formula & symmetry & case & expt. & method & result \\
\hline
C14H8N2 & P21 & at 1.5 GPa & C14H8N2 (P21): a = 3.78, b = 11.368, c = 12.089 Å (single crystal, 173 K, single-crystal diffraction, on the paper's own axes) & r2SCAN+D3(BJ) & unit-cell parameter a 3.579 Å; average nearest-neighbour interatomic distance 1.145 Å; minimum distance from H to its nearest neighbors 1.076 Å; maximum first-shell H–neighbour separation r$_{max}$ 1.081 Å \\
tetragonal TiSe$_{2}$ & P4$_{2}$/mnm, #136 & - & - & MACE-MPA-0 (machine-learned potential) & E$_{form}$ -0.97 eV/atom \\